First-principles data

1. Zn₂Ta₂O₇ [Fd3̄m]: PBEsol C44 64.45 GPa, Hill-averaged Poisson ratio 0.287, polycrystalline P-wave velocity 5.705 km s⁻¹, transverse sound velocity vt of the polycrystalline aggregate 3.119 km s⁻¹, ΘD (elastic) 452.8 K
2. WRu₃ [Pm3̄m]: r2SCAN C44 236.7 GPa, Hill-averaged Poisson ratio 0.272, polycrystalline P-wave velocity 6.261 km s⁻¹, transverse sound velocity vt of the polycrystalline aggregate 3.503 km s⁻¹, ΘD (elastic) 480.0 K
3. NbTiN2 [P-6]: SevenNet-l3i5 (machine-learned potential) C44 111.1 GPa
4. NaCuBr₂ [P4/mmm]: PBE C44 12.11 GPa
5. cubic perovskite CsPbCl₃: PBEsol C44 4.79 GPa, Hill-averaged Poisson ratio 0.323, polycrystalline P-wave velocity 3.041 km s⁻¹, transverse sound velocity vt of the polycrystalline aggregate 1.554 km s⁻¹, ΘD (elastic) 158.1 K [measured: C44 5.04 GPa (by ultrasound), Poisson's ratio 0.373 (cubic perovskite, single crystal, 323 K, isotropic Hill average from single-crystal elastic constants, ultrasonic pulse), longitudinal speed of sound 2.594 km/s (cubic perovskite, 323 K, isotropic Hill average from single-crystal constants, pulse ultrasonic elastic constants), transverse speed of sound 1.166 km/s (cubic perovskite, 323 K, isotropic Hill average from single-crystal constants, pulse ultrasonic elastic constants), Debye temperature 119 K (cubic perovskite, single crystal, 323 K, from elastic constants, isotropic Hill average from single-crystal elastic constants, ultrasonic pulse)]
6. AlGaS3 [R32]: MACE-MPA-0 (machine-learned potential) C44 25.06 GPa, Hill-averaged Poisson ratio 0.336, polycrystalline P-wave velocity 6.220 km s⁻¹, transverse sound velocity vt of the polycrystalline aggregate 3.094 km s⁻¹, ΘD (elastic) 392.8 K
7. Be12Ni [I4/mmm]: PET-OMat-S (machine-learned potential) C44 46.26 GPa
8. PbGe2Si5 [R3m]: SevenNet-0 (machine-learned potential) C44 2.06 GPa